First-principles data

| compound | space group | system | functional | result | experimental value |
|---|---|---|---|---|---|
| bct tin | I4/mmm, tetragonal | - | DFT (PBE) | density ρ 7.075 g/cm3; mean nearest-neighbour distance 3.333 Å; lattice parameter a 4.067 Å; length of lattice vector c 3.369 Å; minimum Sn–neighbor distance d_min 3.333 Å | a = 3.182, c = 5.831 Å (diffraction); Sn (A5, I41/amd): density = 7.3 g/cm³ (298 K) |
| Rb2Sr2Cl3I3 | Pmmm, orthorhombic | - | DFT (PBE) | density ρ 3.048 g/cm3; mean nearest-neighbour distance 3.215 Å; lattice parameter a 5.624 Å; unit-cell parameter b 6.169 Å; length of lattice vector c 13.09 Å; mean distance between the strontium site and the 6 closest atoms 3.056 Å | - |
| Ga4AlNSb4 | Cm, monoclinic | - | DFT (PBE) | density ρ 5.258 g/cm3; mean nearest-neighbour distance 2.414 Å; lattice parameter a 13.72 Å; unit-cell parameter b 4.201 Å; length of lattice vector c 10.22 Å; β (conventional cell) 120.1 degrees | - |
| MoSbBr | P-6m2, hexagonal | - | PBE+D3(BJ) | density ρ 7.629 g/cm3; mean nearest-neighbour distance 2.717 Å; lattice parameter a 3.239 Å; length of lattice vector c 14.26 Å; mean distance between the antimony site and the 3 closest atoms 2.784 Å | - |
| HfNb2TaSi4 | Pmm2, orthorhombic | - | DFT (PBE) | density ρ 8.322 g/cm3; mean nearest-neighbour distance 2.631 Å; lattice parameter a 3.569 Å; unit-cell parameter b 7.685 Å; length of lattice vector c 4.784 Å; mean distance between the hafnium site and the 10 closest atoms 2.835 Å | - |
| Al5NP4 | R3m, rhombohedral | - | DFT (PBE) | density ρ 2.423 g/cm3; mean nearest-neighbour distance 2.235 Å; lattice parameter a 3.749 Å; length of lattice vector c 46.09 Å; mean distance between the Al site and its first-shell neighbors 2.295 Å | - |
| Cd2SnGeO6 | R3 | - | DFT (PBE) | density ρ 7.162 g/cm3; mean nearest-neighbour distance 2.014 Å; lattice parameter a 5.483 Å; length of lattice vector c 13.68 Å; mean distance between the cadmium site and the 3 closest atoms 2.224 Å | - |
| ordered Mg0.5Hg0.5Cl2 | P-4m2, tetragonal | at 2 GPa | PBE+D3(BJ) | density ρ 4.381 g/cm3; mean nearest-neighbour distance 2.456 Å; shortest Mg–neighbor distance in the first coordination shell 2.392 Å; longest center-to-vertex distance in the Mg coordination polyhedron 2.392 Å; ΔV/V -14.44 % | - |
| Sc2O3 (scandia) | R-3, rhombohedral | - | DFT (PBEsol) | density ρ 3.775 g/cm3; mean nearest-neighbour distance 2.051 Å; lattice parameter a 5.360 Å; length of lattice vector c 14.63 Å; mean distance between the scandium site and the 6 closest atoms 2.121 Å | Sc2O3 (body-centred cubic, Ia-3): density = 3.864 g/cm³ |
| NiSi (nickel monosilicide) | P63/mmc, hexagonal | started as NiAs type | DFT (PBE) | density ρ 5.602 g/cm3; mean nearest-neighbour distance 2.358 Å; lattice parameter a 3.514 Å; length of lattice vector c 4.811 Å; minimum Ni–neighbor distance d_min 2.358 Å | NiSi (Pnma): density = 5.99 g/cm³ |
| LaYO3 (lanthanum yttrium oxide) | P3m1, trigonal | - | DFT (PBEsol) | density ρ 6.263 g/cm3; mean nearest-neighbour distance 2.308 Å; lattice parameter a 3.779 Å; length of lattice vector c 5.913 Å; mean distance between the yttrium site and the 4 closest atoms 2.221 Å | - |
| CoPdF4 | Cmmm, orthorhombic | - | DFT (PBE) | density ρ 5.022 g/cm3; mean nearest-neighbour distance 2.050 Å; lattice parameter a 6.997 Å; unit-cell parameter b 7.016 Å; mean distance between the palladium site and the 6 closest atoms 2.226 Å | - |